formula, space group, system, theory, remark, result, experimental value
Li2Te (lithium telluride), "P63/mmc, no. 194", -, DFT-PBEsol, -, average volume per atom 22.4 Å³ per atom, Li2Te (Fm-3m): volume 22.93 Å³/atom (diffraction)
NiMnTaTi, "F-43m, no. 216", -, MACE-MPA-0 (machine-learned potential), -, minimum optical phonon frequency ω_min at the Γ point (imaginary modes negative) 147.5 cm^-1, -
PtNaO6I, "P312, no. 149", -, DFT-PBEsol, -, θD from the mean sound velocity 321.3 K, -
Al3Pd2Ag2, "Imm2, no. 44", -, PET-OMAD-S (machine-learned potential), -, shear modulus (VRH average) 31.23 GPa; aggregate Young's modulus Y (VRH) 86.45 GPa; maximum zone-centre phonon frequency ω_max of the modelled cell 308.0 cm^-1; isotropic Poisson ratio (VRH) 0.384; polycrystalline P-wave velocity 4.567 km/s; transverse acoustic velocity vT in polycrystalline form 1.981 km/s, -
PdSr3As4, "Immm, no. 71", biaxially strained by +2.4% in the (001) plane, r2SCAN+rVV10, -, density of states within about 0.2 eV of the Fermi energy 0.219 states/eV per atom; E_strain 9.065 meV/atom; mean biaxial stress (tension positive) 2.196 GPa, -
CaGeP2, I-42d, -, DFT-HSE06, -, average volume per atom 23.1 Å³ per atom, -
Ga2Mo3TiC2, "P3m1, no. 156", -, DFT-PBEsol, -, computed band-gap energy 0.00 eV, -
BaZnO2 (barium zincate), "P3121, no. 152", uniaxial strain ε = -2.4% along [0001], EV93, -, mean high-frequency relative permittivity 3.972; mean long-wavelength refractive index 1.993; extraordinary minus ordinary refractive index 0.003, -
Ga7P4As2Sb, R3m, -, WC, -, computed band-gap energy 0.00 eV, -
TiCdNa2O4, "I-4, no. 82", -, r2SCAN+D3(BJ), -, mean high-frequency relative permittivity 3.169; mean long-wavelength refractive index 1.780; extraordinary minus ordinary refractive index 0.064, -
Zn3S2Se, "P3m1, no. 156", biaxially strained by -1.5% in the (0001) plane, DFT (LDA), -, average volume per atom 19.0 Å³ per atom, -
AlAuS2, "P2/c, no. 13", uniaxial strain ε = +1.5% along [001], DFT-r2SCAN, without LO-TO splitting, ω_max(Γ) 434 cm^-1, -
TiAl3, Pmmm, -, PBEsol+DMFT, -, largest long-lived d-shell local moment in the paramagnetic state 0.165 Bohr magnetons; maximum short-time (τ = 0) d-shell moment 1.660 Bohr magnetons; quasiparticle mass enhancement factor m*/mb 1.136, -
Pb3Sn2Se2Te3, "R3m, no. 160", -, DFT-HSE06, -, electron effective mass m* 0.14 m0, -
GaBPSb, "I212121, no. 24", -, DFT-PBEsol, -, "shear modulus (VRH average) 61.56 GPa; aggregate Young's modulus Y (VRH) 150.9 GPa; isotropic Poisson ratio (VRH) 0.225; theoretical Vickers hardness (Hv, empirical model) 9.296 GPa; polycrystalline P-wave velocity 5.781 km/s; transverse acoustic velocity vT in polycrystalline form 3.442 km/s", -
SnPb3S4, "R-3m, no. 166", biaxially strained by +2.4% in the (0001) plane, HISS, -, computed band-gap energy 0.42 eV, -
Cd3MgSeTe3, "Amm2, no. 38", -, MN15, -, average volume per atom 32.6 Å³ per atom, -
Cd2SrF6, "P-31m, no. 162", -, DFT-PBEsol, -, mean high-frequency relative permittivity 2.368; mean long-wavelength refractive index 1.539; extraordinary minus ordinary refractive index -0.057, -
FeNaO3, "R-3, no. 148", -, DFT-PBEsol, -, net spin moment 0.00 μB/atom, -
Al2LuSi2, "P-3m1, no. 164", biaxially strained by +0.8% in the (0001) plane, DFT-r2SCAN, -, density of states within about 0.2 eV of the Fermi energy 0.273 states/eV per atom; E_strain 1.303 meV/atom; mean biaxial stress (tension positive) 1.302 GPa, -
HfNbN, Cmmm, -, DFT-HSE06, -, ΔHf -1.10 eV atom⁻¹, -
wurtzite CdSe, P63mc, -0.5% biaxial strain in the (10-10) plane, bond-order (force field), -, average volume per atom 27.5 Å³ per atom, unstrained CdSe (P63mc): volume 28.05 Å³/atom (diffraction)
Ba2AgPO6, I4/m, -, SevenNet-l3i5 (machine-learned potential), doubtful: it relaxed to a cell whose proportions differ from the given one's by over 8%, minimum optical phonon frequency ω_min at the Γ point (imaginary modes negative) -122.6 cm^-1, -
Ru3P2, "P-3m1, no. 164", -, DFT-PBEsol, -, stiffness matrix element C33 300.0 GPa; stiffness matrix element C44 149.3 GPa; isotropic Poisson ratio (VRH) 0.326; polycrystalline P-wave velocity 6.500 km/s; transverse acoustic velocity vT in polycrystalline form 3.302 km/s; θD from the mean sound velocity 462.6 K, -
AlNaCs2F6, "Fm-3m, no. 225", -, DFT-PBEsol, -, ΔHf -3.18 eV atom⁻¹, -
PbBaCl4, "P4/mmm, no. 123", -, DFT-PBEsol, -, hole conductivity effective mass (directional harmonic mean) 1.398 m0; shear modulus (VRH average) 12.31 GPa; aggregate Young's modulus Y (VRH) 33.34 GPa; stiffness matrix element C11 54.83 GPa; stiffness matrix element C12 34.13 GPa, -
wurtzite GaP, P63mc, -1.5% biaxial strain in the (11-20) plane, GW (G0W0@HSE06), -, computed band-gap energy 2.13 eV, "GaP (wurtzite, P63mc): band gap 2.13 eV (nanostructure, 4 K)"
BiCu2LiS4, "I-42m, no. 121", -, PET-MAD-S 1.6 (machine-learned potential), -, average volume per atom 21.0 Å³ per atom, -
GaLa2MgN, "P4/mmm, no. 123", -, DFT-PBEsol, -, stiffness matrix element C33 106.3 GPa; stiffness matrix element C44 55.01 GPa; isotropic Poisson ratio (VRH) 0.243; polycrystalline P-wave velocity 4.855 km/s; transverse acoustic velocity vT in polycrystalline form 2.829 km/s; θD from the mean sound velocity 333.3 K, -
CuNi7, "Fm-3m, no. 225", -, optB88-vdW, -, computed band-gap energy 0.00 eV, -
AsH, "Ama2, no. 40", -, HSE06+D3(BJ), -, computed band-gap energy 0.85 eV, -
PtNb2, "P4/nmm, no. 129", -, PET-OMAD-S (machine-learned potential), -, stiffness matrix element C44 57.11 GPa; isotropic Poisson ratio (VRH) 0.364; polycrystalline P-wave velocity 4.553 km/s; transverse acoustic velocity vT in polycrystalline form 2.105 km/s; θD from the mean sound velocity 275.4 K, -